Computed values

## aluminium arsenide, -0.8% biaxial strain parallel to (110)
r2SCAN results
cell volume per atom: 22.6 Å3/atom
experiment: unstrained AlAs (F-43m): volume 22.67 Å³/atom (diffraction)

## MgCdZnO3 (P3m1), +0.5% biaxial strain parallel to (0001)
MACE-MPA-0 (machine-learned potential) results
cell volume per atom: 13.8 Å3/atom

## silver bismuthate (R-3), -1.6% biaxial strain parallel to (0001)
PET-OMAD-S (machine-learned potential) results
cell volume per atom: 14.3 Å3/atom
experiment: unstrained AgBiO3 (R-3): volume 14.81 Å³/atom (diffraction)

## Pt7NiGe4Si4 (Pm), +0.5% biaxial strain parallel to (001)
PBE results
cell volume per atom: 15.8 Å3/atom

## MoSSe (P63mc)
optB88-vdW results
cell volume per atom: 19.7 Å3/atom

## NaZn2Ge2 (I4/mmm), -1% uniaxial strain along [001]
PBEsol results
cell volume per atom: 18.6 Å3/atom

## BaZrAg2Pb2 (P-62m), at 2 GPa
r²SCAN+rVV10 results
cell volume per atom: 24.8 Å3/atom

## Li7HfO6 (R3)
PBEsol results
cell volume per atom: 9.5 Å3/atom

## Pb2TiMnO6 (P4/mmm)
PET-OMat-S (machine-learned potential) results
cell volume per atom: 12.2 Å3/atom

## Ti4W3IrSi8 (Pm)
PET-MAD-S 1.6 (machine-learned potential) results
remark: doubtful: it relaxed to a cell whose proportions differ from the given one's by over 8%
cell volume per atom: 14.2 Å3/atom

## K3NiF5 (P4/mbm)
PBE+U results
cell volume per atom: 17.8 Å3/atom

## Ni2Si (Pnma), -1.5% biaxial strain in the (001) plane
PET-MAD-S 1.6 (machine-learned potential) results
cell volume per atom: 10.4 Å3/atom
experiment: unstrained Ni2Si (Pnma): volume 10.92 Å³/atom (diffraction)